Calculated properties

Calculations on CrVTcO6 [P4_2nm, #102] with r2SCAN+U yield an E_form of -2.15 eV per atom.
With r2SCAN linear response, we obtain for Zr2V3Fe [R-3m, #166] (transition: Curie) a Weiss constant θ from linear-response Jij of -1039 K.
Calculations on LiNiF3 [P1] with r2SCAN+rVV10 yield a crystallographic density Dx of 4.22 g cm⁻³, an energy relative to competing phases of 39 meV atom⁻¹ and a crystal binding energy relative to isolated atoms of 4.45 eV per atom.
Calculations on SrPbHf2O6 [R3, #146] with DFT-HSE06 yield a calculated min. direct gap of 4.54 eV.
Calculations on CdCl2-type NiCl2 [R-3m] with r2SCAN+rVV10 yield a magnetic moment per atom of 0.00 μB per atom.
With DFT-r2SCAN, we obtain for Mg2MnNCl3 [P3m1] a crystallographic density Dx of 2.67 g cm⁻³, a crystal binding energy relative to isolated atoms of 3.71 eV per atom and a density of states at the Fermi level of 0.035 per eV per atom.
Calculations on CrSeI [F-43m, #216] with r2SCAN+rVV10 yield a CBM spin splitting of 0.81 eV.
Calculations on CsHSO4 (cesium hydrogen sulfate) [P1, #1] with DFT-r2SCAN yield a volume per atom of 16.3 Å³ per atom. In the lab, CsHSO4 (P21/c) shows a volume of 16.35 Å³/atom (diffraction).
With r2SCAN+rVV10, we obtain for GaTaCl6 [R3, #146] an E_form of -1.45 eV per atom.
Calculations on V5Te4 [C2/m] (no spin) with DFT-r2SCAN yield a volume per atom of 20.8 Å³ per atom.
With r2SCAN+U, we obtain for CuFeF5 [C2/m, #12] a magnetic moment per atom of 0.00 μB per atom.
Calculations on Na5Ni2Sn5As6 [P3m1, #156] with DFT-PBEsol yield an E_form of -0.29 eV per atom.
With DFT-r2SCAN, we obtain for Y2AlGe2 [Immm, #71] a volume per atom of 21.4 Å³ per atom.
With PBE0, we obtain for CaIrO3-type magnesium metagermanate a magnetic moment per atom of 0.00 μB per atom.
Calculations on Cr2UO6 [Fddd] with r2SCAN+rVV10 yield an E_form of -2.81 eV per atom.
Calculations on KAsSeS [P1, #1] with rev-vdW-DF2 yield a volume per atom of 28.7 Å³ per atom.
With r2SCAN+rVV10, we obtain for BiTeI (bismuth telluroiodide) [Pnma, #62] a magnetic moment per atom of 0.00 μB per atom.
Calculations on Mg8Ti3SiO16 [P-4m2] with DFT-r2SCAN yield an ε_elec from r2SCAN of 3.41.
With r2SCAN+U, we obtain for CoSbO4 [P2/c, #13] a crystallographic density Dx of 6.76 g cm⁻³ and an energy relative to competing phases of 59 meV atom⁻¹.
With DFT-r2SCAN, we obtain for LaRhIn [P-62m, #189] (spin polarisation off) a crystallographic density Dx of 8.49 g cm⁻³, a crystal binding energy relative to isolated atoms of 4.73 eV per atom and a density of states at the Fermi level of 0.78 per eV per atom.
With DFT-r2SCAN, we obtain for Rb2HfZr3O9 [P2_1/m, #11] an E_form of -3.30 eV per atom.
Calculations on CrV2Se3 [P6_3/mcm, #193] with DFT-r2SCAN yield a maximum on-site magnetic moment of 3.56 μ_B, a volume magnetization μ0M of 0.42 T, an abs((N_↑ − N_↓)/(N_↑ + N_↓)) at EF of 100 % and an energy advantage of parallel spin alignment over the best alternative arrangement of -150.8 meV per magnetic atom.
With DFT-r2SCAN, we obtain for MnCuGa4 [P4_2/mmc, #131] a maximum on-site magnetic moment of 2.51 μ_B, a volume magnetization μ0M of 0.00 T, an abs((N_↑ − N_↓)/(N_↑ + N_↓)) at EF of 0.0 % and an energy advantage of parallel spin alignment over the best alternative arrangement of -86 meV per magnetic atom.
Calculations on Sr2PO3F3 [P-1, #2] with DFT-r2SCAN yield a crystallographic density Dx of 4.06 g cm⁻³, an energy relative to competing phases of 13 meV atom⁻¹ and a crystal binding energy relative to isolated atoms of 5.49 eV per atom.